First-principles data

When ErMoB3 (No. 11) is calculated with r²SCAN, the volume is 11.3 Å³/atom. Experimentally, it has a volume of 11.31 Å³/atom (diffraction). When LiTb2CuO2Se2 (No. 115) is calculated with r²SCAN, the volume is 16.6 Å³/atom. We ran r²SCAN+rVV10 on Tl3Bi3UTe8 (No. 166) and found that its volume is 36.6 Å³/atom. When Rb2HI (No. 166) is calculated with r²SCAN+rVV10, the volume is 37.3 Å³/atom. We ran r²SCAN on LaY5Al4 (No. 123) and found that its volume is 25.9 Å³/atom. When Sr3Mg2Ga9 (No. 71) is calculated with r²SCAN, the volume is 21.6 Å³/atom. When MnNiPtCu (No. 216) is calculated with r²SCAN, the volume is 13.0 Å³/atom. We ran r²SCAN on Li2BaZrS4 (No. 121) and found that its volume is 24.2 Å³/atom. When HfTiIr4Zn2 (P4/mmm) is calculated with r²SCAN, the volume is 14.7 Å³/atom. When ZnMnIn4Se8 (No. 81) is calculated with r²SCAN+rVV10, the volume is 27.2 Å³/atom. When TaNb2Ru (No. 123) is calculated with r²SCAN, the volume is 16.7 Å³/atom. When Ti2Ru3Ga (No. 164) is calculated with r²SCAN, the volume is 14.1 Å³/atom. We ran r²SCAN on YTiSb (I4/mmm) and found that its volume is 23.9 Å³/atom. When Fe2CoZnN (No. 123) is calculated with r²SCAN, the volume is 10.7 Å³/atom. We ran r²SCAN on PrNi5Sn (P63/mmc) and found that its volume is 14.6 Å³/atom. We ran r²SCAN on SrCa2Mg3 (No. 123) and found that its volume is 33.2 Å³/atom. When HfZr2Se4 (No. 12) is calculated with r²SCAN, the volume is 22.5 Å³/atom. When CaY2Ga2 (No. 127) is calculated with r²SCAN, the volume is 25.8 Å³/atom. When Y4RhBi (No. 11) is calculated with r²SCAN, the volume is 28.2 Å³/atom. When RuOsSb4 (P2/m) is calculated with r²SCAN, the volume is 21.6 Å³/atom. We ran r²SCAN on TbAg2Si2 (No. 139) and found that its volume is 18.4 Å³/atom. Experimentally, it has a volume of 18.29 Å³/atom (diffraction). We ran r²SCAN on lead bromapatite (Pb5(PO4)3Br) and found that its volume is 15.5 Å³/atom. When SiH2Br2 (No. 43) is calculated with r²SCAN+rVV10, the volume is 22.9 Å³/atom. We ran r²SCAN+rVV10 on ZrSCl3 (No. 13) and found that its volume is 26.2 Å³/atom.